At the DD-RSH-CAM level, tellurium incorporated on the tungsten sublattice (Te_W) in W2Ba3O9 [R-3c] (1 in 4) shows a computed max. energy gap near EF of 6.556 eV and a computed highest occupied to lowest unoccupied eigenvalue gap of 6.556 eV.
According to r2SCAN meta-GGA, niobium incorporated on the molybdenum sublattice (Nb_Mo) in MoLa2O6 [P2_1/c] (1 in 4) has a computed max. energy gap near EF of 2.614 eV and a computed highest occupied to lowest unoccupied eigenvalue gap of 0.097 eV. In experiments on undoped MoLa2O6 (I-42m), the band gap is 3.65 eV (powder, absorption edge from reflection spectrum).
According to HSE06 hybrid DFT, carbon incorporated on the aluminum sublattice (C_Al) (4-fold site) in brownmillerite-type dicalcium aluminate (1 in 8) has a computed max. energy gap near EF of 2.563 eV, a computed highest occupied to lowest unoccupied eigenvalue gap of 2.563 eV, a total spin magnetic moment of the cell of 1 μ_B and a largest local spin magnetic moment μ_spin of 0.239 μ_B.
At the HSE06 hybrid DFT level, Sr4N2HBr [R-3m] shows a computed max. energy gap near EF of 2.934 eV and a computed highest occupied to lowest unoccupied eigenvalue gap of 2.934 eV.
According to LAK, a neutral native cesium interstitial (Cs_i) in Mg2KCsSb2 [P4mm] (24-atom cell) has a computed max. energy gap near EF of 1.275 eV and a computed highest occupied to lowest unoccupied eigenvalue gap of 0.000 eV.
At the HSE06 hybrid DFT level, CsMg4PAs2 [P4/mmm] shows a computed max. energy gap near EF of 1.867 eV and a computed highest occupied to lowest unoccupied eigenvalue gap of 1.867 eV.
According to HISS, fluorine incorporated on the chlorine sublattice (F_Cl) in a sheet of ZrSe2Cl2 (8.33% F) has a computed max. energy gap near EF of 2.713 eV and a computed highest occupied to lowest unoccupied eigenvalue gap of 2.713 eV.
At the r2SCANh level, ZnCa2BaSe4 [Cmcm] shows a computed max. energy gap near EF of 2.722 eV and a computed highest occupied to lowest unoccupied eigenvalue gap of 2.722 eV.
At the TASK level, a neutral Li interstitial in AuGa5Te8 [P-42m] (28-atom cell) shows a computed max. energy gap near EF of 0.814 eV and a computed highest occupied to lowest unoccupied eigenvalue gap of 0.000 eV.
According to HSE06 hybrid DFT, zirconium incorporated on the scandium sublattice (Zr_Sc) (site 3 of 4) in GaSc3N4 [Pmmm] (8.33% Zr) has a computed max. energy gap near EF of 1.261 eV and a computed highest occupied to lowest unoccupied eigenvalue gap of 0.000 eV.
At the LDA+U level, a neutral hydrogen vacancy (V_H) (site 2 of 4) in H4MnPO5F [P-1] (24-atom cell) shows a computed max. energy gap near EF of 2.020 eV and a computed highest occupied to lowest unoccupied eigenvalue gap of 1.204 eV.
According to DD-r2SCANH, SnMnNa2Se4 [I-4] has a computed max. energy gap near EF of 2.799 eV, a computed highest occupied to lowest unoccupied eigenvalue gap of 2.799 eV and a largest local spin magnetic moment μ_spin of 4.510 μ_B.
At the HISS level, arsenic incorporated on the tellurium sublattice (As_Te) in HgNaCsTe2 [C2/m] (1 in 12) shows a computed max. energy gap near EF of 1.436 eV, a computed highest occupied to lowest unoccupied eigenvalue gap of 1.436 eV, a total spin magnetic moment of the cell of 1 μ_B and a largest local spin magnetic moment μ_spin of 0.436 μ_B.
At the HSE06 hybrid DFT level, chlorine incorporated on the oxygen sublattice (Cl_O) (2-fold site) in HfMnAs2O8 [I-4m2] (1 in 24) (remark: not the ground state) shows a computed max. energy gap near EF of 1.982 eV, a computed highest occupied to lowest unoccupied eigenvalue gap of 1.982 eV, a total spin magnetic moment of the cell of 14 μ_B and a largest local spin magnetic moment μ_spin of 4.489 μ_B.
At the PBEsol+D3 level, Zn substituting for Ga in Ga2S3 [I41md] (1 in 16) shows a computed max. energy gap near EF of 2.643 eV and a computed highest occupied to lowest unoccupied eigenvalue gap of 0.000 eV. When undoped Ga2S3 (Cc) is measured, the band gap is 3.2 eV.
At the HSE06 hybrid DFT level, gold incorporated on the silver sublattice (Au_Ag) in SnHgAg2S2Se2 [C2] (12.5% Au) shows a computed max. energy gap near EF of 0.916 eV and a computed highest occupied to lowest unoccupied eigenvalue gap of 0.916 eV.
At the DFT-LDA level, Rb2N3I [P4/mbm] shows a computed max. energy gap near EF of 3.728 eV and a computed highest occupied to lowest unoccupied eigenvalue gap of 3.728 eV.
At the HISS level, Te substituting for Se in MgZn5S5Se [P3m1] (1 in 4) shows a computed max. energy gap near EF of 2.747 eV and a computed highest occupied to lowest unoccupied eigenvalue gap of 2.747 eV.
According to MS2, Al substituting for Hf in HfSnS4 [Imma] (1 in 4) has a computed max. energy gap near EF of 0.683 eV and a computed highest occupied to lowest unoccupied eigenvalue gap of 0.000 eV.
According to r2SCAN meta-GGA, Cu2K3RbAs2 [Pm] has a computed max. energy gap near EF of 1.310 eV and a computed highest occupied to lowest unoccupied eigenvalue gap of 1.310 eV.
According to DD-PBE0, a neutral Li interstitial in Ba4NiO6 [R-3c] (44-atom cell) has a computed max. energy gap near EF of 2.646 eV, a computed highest occupied to lowest unoccupied eigenvalue gap of 2.646 eV, a total spin magnetic moment of the cell of 1 μ_B and a largest local spin magnetic moment μ_spin of 0.850 μ_B.
At the rVV10 level, chlorine incorporated on the fluorine sublattice (Cl_F) in PdSrF6 [R-3m] (1 in 24) shows a computed max. energy gap near EF of 1.314 eV and a computed highest occupied to lowest unoccupied eigenvalue gap of 1.314 eV.
According to r2SCAN meta-GGA, Ga6CdN2P5 [C2] (middle pair) has a computed max. energy gap near EF of 0.235 eV and a computed highest occupied to lowest unoccupied eigenvalue gap of 0.000 eV.
According to DD-RSH-CAM, antimony incorporated on the sulfur sublattice (Sb_S) in sulphur trioxide [P2_1/c] (25% Sb) (remark: doubtful) has a computed max. energy gap near EF of 6.800 eV.